First-principles data

zinc metagermanate ilmenite | r²SCAN | mean atomic volume: 9.9 Å³ per atom
CdBi2S4 in R-3m | rev-vdW-DF2 | mean atomic volume: 24.4 Å³ per atom
aluminium antimonide (AlSb) in R-3m, 4 GPa | LDA+SOC | mean atomic volume: 20.9 Å³ per atom [measured: AlSb (F-43m) at ambient pressure: volume 28.86 Å³/atom (diffraction)]
WNbGe2Si2 in C2/m, 2.5 GPa | PET-OMAD-S (machine-learned potential) | mean atomic volume: 14.4 Å³ per atom